Crystal & Symmetry & System & Method & Result & experimental value \\
\hline
W2IrCo & P4/mmm & on the lattice of W2IrRh & r2SCAN+SOC & near-Fermi-level density of states (DOS, window half-width ≈ 0.2 eV) 0.584 states/eV per atom; average v$_{F}$ 5.062 10⁵ m/s & - \\
Hg2Zn3S2Te3 & Imm2 & +2% uniaxial strain along [100] & r2SCAN+D3(BJ)-ATM & V/N 27.1 Å3/atom & - \\
intermetallic TiIn & P4/mmm, tetragonal & - & AM05 & near-Fermi-level density of states (DOS, window half-width ≈ 0.2 eV) 0.854 states/eV per atom; average v$_{F}$ 3.522 10⁵ m/s & - \\
BiScSb2S6 & R3m & - & r2SCAN+D3(BJ) & ρ$_{calc}$ 4.780 g/cm^3; average nearest-neighbour interatomic distance 2.661 Å; unit cell dimension a 3.870 Å; cell parameter along the c axis 55.42 Å; average nearest-neighbor distance at the 6-coordinate Sc site 2.633 Å & - \\
KLi2P & Fm-3m & - & HSE & calculated E$_{g}$ (direct) 2.911 eV; direction-averaged hole mass m$_{h}$ (harmonic mean) 0.348 m0 & - \\
NbFe2 & I4/mmm & - & optB88-vdW & near-Fermi-level density of states (DOS, window half-width ≈ 0.2 eV) 0.679 states/eV per atom; average v$_{F}$ 4.071 10⁵ m/s; spin polarisation in the vicinity of the Fermi level -5.14 %; largest local spin magnetic moment μ$_{spin}$ 2.000 Bohr magnetons & - \\
Rb2AgAuTe2 & P-6m2 & - & N12 & E$_{f}$ -0.57 eV/atom & - \\
intermetallic HfZr$_{2}$Cu & P4/mmm, tetragonal & -0.8% biaxial strain in the (001) plane & r²SCAN & V/N 19.8 Å3/atom & - \\
calcium gold aluminum germanide (CaAuAl$_{4}$Ge$_{2}$) & R$\bar{3}$m, rhombohedral & - & GGA-PBEsol & C$_{33}$ 115.2 GPa; C$_{44}$ 41.72 GPa; VRH Poisson's ratio 0.248; speed of sound (longitudinal, polycrystalline) 5.100 km/s; transverse sound velocity v$_{t}$ of the polycrystalline aggregate 2.951 km/s; θ$_{D}$^el 359.2 K & - \\
β-HgCu$_{2}$I$_{4}$ & - & - & rVV10 & calculated E$_{g}$ 0.34 eV & HgCu2I4 (I-42m): band gap 1.96 eV (film, optical measurement) \\
chalcopyrite ZnGeAs$_{2}$ & I$\bar{4}$2d, tetragonal & +2.4% biaxial strain in the (110) plane & HSE & calculated E$_{g}$ (direct) 0.657 eV; strain-induced change in total energy 11.87 meV atom⁻¹; mean biaxial stress (tension positive) 3.377 GPa & unstrained ZnGeAs2 (chalcopyrite, I-42d): band gap 1.15 eV (at Γ) \\
ZnHg$_{2}$SeTe$_{2}$ & Imm2, orthorhombic & -2.4% uniaxial strain along [100] & SOGGA11 & V/N 33.4 Å3/atom & - \\